{"formula": "TlAgTe", "sg": "Pnma, no. 62", "xc": "DFT-PBE", "volume [A^3/atom]": 29.1, "lab value": "volume = 27.63 Å³/atom (diffraction)"}